When C$_2$H$_5$F$_6$N$_2$Sb (space group P2$_1$/c, #14) is calculated with r2SCAN+D3(BJ), the volume is 11 Å³ per atom. Experimentally, it has a volume of 11.39 Å³/atom (143 K, diffraction).
When La$_2$MnCo$_3$P$_4$ (space group P$\bar{4}$m2, #115) is calculated with DFT-PBEsol, the volume is 15 Å³ per atom.
We ran DFT-PBEsol on BeMnS$_2$ (space group I$\bar{4}$2d, #122) (3 GPa) and found that its volume is 16 Å³ per atom.
We ran DFT (LDA) on SnSO3 (space group P21/m) and found that its volume is 13 Å³ per atom.